First-principles data

According to DFT (PBEsol), the (10-10) facet of δ′-NbN (P6<sub>3</sub>/mmc) (12.8 Å thin film) has a work function of 3.66 eV. In experiments on NbN (phase not stated), the work function is 3.92 eV. According to DFT-LDA, the neutral Ta vacancy in tetragonal ZrTaC<sub>2</sub> (P4/mmm) (32-atom cell, chemical potentials of the pure elements) (remark: doubtful: it includes the strain energy of another functional's geometry) has a formation energy of 6.45 eV. At the DFT (PBE) level, tetragonal IrCoSi<sub>4</sub> (P4/mmm) shows a volume of 14.2 Å³/atom. At the DFT (PBE) level, the neutral C vacancy in orthorhombic CSi<sub>7</sub> (Amm2) (supercell of 32 atoms, under carbon-rich conditions) shows a formation energy of 0.99 eV. At the PBE+D3(BJ) level, a neutral S interstitial in W2SSe3 (P3m1) (24-atom cell, from the pure elements) shows a formation energy of 2.74 eV. According to r2SCAN meta-GGA, the (100) facet of ZrSi2-type HfSi<sub>2</sub> (3.7 Å thin film) has a work function of 4.53 eV. Measurements on HfSi2 (Cmcm) find a work function of 4.51 eV (298 K). At the MS2 level, the (001) surface of rock-salt TaC (Fm-3m) (11.1 Å film) (remark: doubtful: it includes the strain energy of another functional's geometry) shows a surface energy of 1.79 J/m2. Experimentally, TaC (phase not stated) has a mean surface energy of 1.29 J/m² (1373 K). At the PBE+D3(BJ) level, a sheet of InTaS2Se2 (Pm) (2 layers) (remark: doubtful) shows an electron affinity of 5.48 eV. At the DFT (PBE) level, wolframite InTaO<sub>4</sub> shows a volume of 12.5 Å³/atom. In experiments on it, the volume is 11.98 Å³/atom (diffraction). According to PET-OMat-S (machine-learned potential), the (010) facet of orthorhombic HfTiC (Cmmm) (7.6 Å thin film) has a surface energy of 2.08 J/m2. At the DFT (PBEsol) level, a neutral S vacancy (next to 3 Cd and 1 Mg) in MgCd2ZnS4 (Pm) (32-atom cell) shows a theoretical widest gap near the Fermi level of 2.171 eV and a theoretical gap between filled and empty levels of 2.171 eV. According to HSE06 hybrid DFT, the (11-20) facet of trigonal BeZnO<sub>2</sub> (P3m1) (8.9 Å thin film) has a theoretical band gap of 4.08 eV. According to r2SCAN meta-GGA, the (11-20) facet of trigonal BaGa<sub>4</sub>Sn (P3m1) (9.5 Å thin film) has a work function of 3.35 eV. At the DFT (PBEsol) level, the (010) facet of orthorhombic YSc<sub>2</sub>N<sub>3</sub> (Immm) (4.6 Å thin film) shows a mean distance to the nearest neighbour of 2.151 Å, a distance between the film's outermost nuclei of 2.560 Å and a shortest distance between two atoms of 2.098 Å. According to r2SCAN+rVV10, an ultrathin sheet of rhombohedral WSTe (R3m) (1-layer-thick film) (remark: doubtful: it includes the strain energy of another functional's geometry) has a formation energy of -0.37 eV/atom. According to r2SCAN meta-GGA, a Pt substitutional on Ir in tetragonal LaIrSi<sub>3</sub> (I4mm) (sublattice concentration 1/5) has a density of states within about 0.4 eV of the Fermi level of 0.302 states/eV per atom.